{"formula": "hexagonal LiO", "sg": "P63/mmc", "case": "-1% uniaxial strain along [11-20]", "xc": "TASK", "calculated E_g [eV]": 3.3, "experiment": "unstrained LiO (P63/mmc): optical gap = 3.0 eV (powder, 295 K, UV/Vis diffuse reflectance)"}
{"formula": "K₆OTe₂", "sg": "Fm3̄m, no. 225", "xc": "r²SCAN", "calculated E_g [eV]": 1.8}